Simulation summary

At the PBE0 level, MgZn4S5 in R3m (+3% biaxial strain in the (0001) plane) shows a calculated E$_{gap}$ of 3.7 eV.

According to DFT (PBE), ordered Si$_{0.5}$Ge$_{0.5}$ in C2/c (pressurized to 1 GPa) has a cell volume per atom of 22 Å³ per atom.

At the MACE-MPA-0 (machine-learned potential) level, Al$_2$BiLaO$_6$ in R32 (remark: without LO-TO splitting) shows a highest optical phonon frequency at Γ of 706 cm^-1.

According to DFT (PBE), CdMgS$_4$Zn$_2$ in P3m1 (-0.75% [11$\bar{2}$0] uniaxial strain) has an a-axis lattice constant of 3.972 angstrom, a lattice parameter c of 13.07 angstrom, a density of 3.696 g/cc, a ⟨d$_{NN}$⟩ of 2.394 angstrom, a minimum first-shell distance around Zn of 2.344 angstrom and a distance from Zn to its farthest first-shell neighbor of 2.408 angstrom.

According to PET-OMAD-S (machine-learned potential), Al$_2$GaN$_4$Y in Cmmm has a cell volume per atom of 10 Å³ per atom.

According to GW (G0W0 from PBE), matlockite-type BiIO has a calculated min. direct gap of 2.703 eV. Experiment gives it a smallest direct gap of 1.94 eV (298 K, optical absorption).

At the DFT (PBEsol) level, Br$_2$HNaSn in P4/mmm shows a mean density of states in a window of roughly ±0.2 eV centred on E$_F$ of 0.166 states/eV per atom.

According to PBE+D3(BJ), 2H-WSe2 in P63/mmc (+3.6% biaxial strain in the (0001) plane) has a strain energy of 34.44 meV per atom and a mean biaxial stress (tension positive) of 7.346 GPa.

At the PET-OMat-S (machine-learned potential) level, SSeTi in P2/m (remark: doubtful: it includes the strain energy of another functional's geometry) shows an E$_f$ of -1.2 eV/atom.

According to DFT (PBEsol), CdO$_8$Sc$_4$Zn in F$\bar{4}$3m has a Voigt-Reuss-Hill Poisson ratio ν$_{VRH}$ of 0.320, a longitudinal wave velocity of the polycrystalline aggregate of 7.216 km/s, a polycrystalline shear wave velocity of 3.716 km/s and a Debye temperature from elastic constants of 535.5 K.

According to DFT (PBE), CuRuZn$_4$ in P6/mmm has a density of 8.562 g/cc, a ⟨d$_{NN}$⟩ of 2.518 angstrom, an a-axis lattice constant of 4.202 angstrom, a lattice parameter c of 5.406 angstrom and an avg. NN distance at the Ru site (14 neighbors) of 2.750 angstrom.

At the AM05 level, PtNi2GeSi2 in Pm shows a mean density of states in a window of roughly ±0.4 eV centred on E$_F$ of 0.285 states/eV per atom.

At the DFT-LDA level, GeNiPtSi in P4mm (remark: doubtful: it includes the strain energy of another functional's geometry) shows an E$_f$ of -0.4 eV/atom.

According to optB88-vdW+U, Hf$_2$MgO$_6$Zn in R3 (remark: doubtful) has a hole conductivity effective mass (directional harmonic mean) of 1.899 m₀.

According to DFT (PBEsol), Si$_4$Ti$_3$V in Pmmm (+2.4% [100] uniaxial strain) has an a-axis lattice constant of 3.585 angstrom, a lattice constant b of 4.137 angstrom, a lattice parameter c of 7.462 angstrom, a density of 4.605 g/cc, a ⟨d$_{NN}$⟩ of 2.575 angstrom and a minimum first-shell distance around Si of 2.559 angstrom.

According to r2SCAN meta-GGA, AlGa$_2$In$_3$N$_6$ in P31m (remark: without LO-TO splitting) has a highest optical phonon frequency at Γ of 709 cm^-1.

At the PBE+D3 level, Ga4Sb3Bi in Cm (remark: doubtful: it includes the strain energy of another functional's geometry) shows an E$_f$ of -0.1 eV/atom.

According to DFT-LDA, Ga$_2$Ge$_2$Te$_5$ in P$\bar{3}$m1 ((0001) in-plane biaxial strain of -1.2%) (remark: doubtful: the k-mesh, or the interpolation on it, may be too coarse) has a mean density of states in a window of roughly ±0.2 eV centred on E$_F$ of 0.375 states/eV per atom.

At the DFT (PBEsol) level, KNbO$_3$ in R$\bar{3}$ shows an E$_f$ of -2.6 eV/atom. Experimentally, KNbO3 (orthorhombic perovskite, Amm2) has a formation enthalpy of -1336 kJ/mol (powder, 298 K, oxide melt solution calorimetry with thermochemical cycle).

According to optB86b-vdW, NiTi in P4/nmm ((001) in-plane biaxial strain of +2%) has a cell volume per atom of 14 Å³ per atom. Measurements on unstrained NiTi (P21/m) find a volume of 13.64 Å³/atom (diffraction).

According to PET-OMat-S (machine-learned potential), ClLaTe in P4/nmm (-2.4% [110] uniaxial strain) (remark: without LO-TO splitting) has a highest optical phonon frequency at Γ of 247 cm^-1.

At the DFT (PBE) level, La2PbSnO6 in R-3 (on the lattice of La2PbTiO6) shows a calculated E$_{gap}$ of 2.1 eV.

According to DFT-LDA, ordered Ta$_{0.5}$Nb$_{0.5}$Al$_3$ in C2/m (pressurized to 8 GPa) has a cell volume per atom of 14 Å³ per atom.

At the DFT (PBEsol) level, ordered Nb$_{0.5}$Ta$_{0.5}$Co in P4/mmm shows a total magnetic moment per atom of 0.8 μB/atom.

According to rSCAN, AuNi$_2$Sn in Fm$\bar{3}$m has an E$_f$ of -0.1 eV/atom.

At the PET-OMat-S (machine-learned potential) level, CFe$_2$Te in Pmc2$_1$ shows an E$_f$ of 0.4 eV/atom.

According to HSE06 hybrid DFT, a 2D slab of Sb$_3$ScSe$_2$Te$_4$ (remark: doubtful) has an electron affinity of 3.9 eV.

At the r2SCAN meta-GGA level, HgZnSe2 in P63mc shows an elastic stiffness c33 of 102.9 GPa, an elastic stiffness c44 of 17.63 GPa, a Voigt-Reuss-Hill Poisson ratio ν$_{VRH}$ of 0.343, a longitudinal wave velocity of the polycrystalline aggregate of 3.474 km/s, a polycrystalline shear wave velocity of 1.699 km/s and a Debye temperature from elastic constants of 191.9 K.

According to HSE06@PBE, Al6P5N in P31m (-1.2% biaxial strain in the (0001) plane) has a calculated min. direct gap of 2.529 eV.

At the DFT (PBE) level, CrSi$_2$ in I4/mmm shows a compression modulus of 195 GPa. Experimentally, CrSi2 (P6222) has a bulk modulus of 172 GPa (single crystal).

At the DFT (PBE) level, Al7P3As4 in C2 shows an E$_f$ of -0.5 eV/atom.

At the DFT (PBEsol) level, a 2D slab of ordered MoS$_{1.5}$Se$_{0.5}$ (biaxially strained in plane by +1.2%) (remark: doubtful) shows an electron affinity of 4.4 eV.